DFT-PBEsol run on Cl5 Mn1 Tl3 (I4/mcm) finished: cell volume per atom = 27 Å^3/atom
LAK run on γ-GeTe (Pnma), under 2 GPa finished: power reflection coefficient at 589 nm = 78.18 %, k (589 nm) = 6.356, index of refraction at 193 nm = 1.700, k (193 nm) = 1.280; vs experimental value: GeTe (distorted rock-salt, R3m) at ambient pressure: refractive index = 6 (electronic part, low-frequency (long-wavelength) limit)
PBE0 run on Cl4 Cu1 In1 (C2/m) finished: computed E_gap = 2.3 eV
DFT-PBEsol run on CoNi3Al4 (P4/mmm) finished: cell volume per atom = 12 Å^3/atom
PBEsol+DMFT run on Fe5 Sc4 Zr1 (P4/mmm) finished: computed E_gap = 0.0 eV
DFT-PBEsol run on Co4 Rh1 Ru1 (C2/m) (remark: without LO-TO splitting) finished: highest optical phonon frequency at Γ = 436 1/cm
DFT-HSE06 run on Au1 Si4 (Ccce) (remark: doubtful: the k-mesh, or the interpolation on it, may be too coarse) finished: average DOS within approximately ±0.2 eV of the Fermi level = 0.313 states/eV per atom
DFT-HSE06 run on TlPbIBr2 (Cmc21), on the lattice of CsPbIBr2 finished: average nearest-neighbour interatomic distance = 3.125 Å, ⟨dNN⟩ (Tl site, 8-fold coordination) = 3.790 Å
PET-OMat-S (machine-learned potential) run on Ba1 O5 Ti2 (C2/m) finished: cell volume per atom = 13 Å^3/atom; vs experimental value: volume = 12.68 Å³/atom (diffraction)
r2SCAN+D3(BJ) run on Ga2 S2 Se1 (R-3m) finished: crystallographic density Dx = 4.777 g/cc, average nearest-neighbour interatomic distance = 2.426 Å, lattice parameter a = 3.579 Å, c-axis lattice parameter = 26.56 Å, ⟨dNN⟩ (Ga site, 3-fold coordination) = 2.347 Å
BLYP run on C1 La1 Mn2 Si2 (P4/mmm), spin polarization neglected finished: average DOS within approximately ±0.4 eV of the Fermi level = 0.784 states/eV per atom, E − EFM (FM-initialized reference) = 1.87 meV per Mn atom
DFT-HSE06 run on Co4 In3 Ni3 (P3m1), same cell size and shape as Co4Pd3Ni3 finished: magnetic moment = 1.0 μB per atom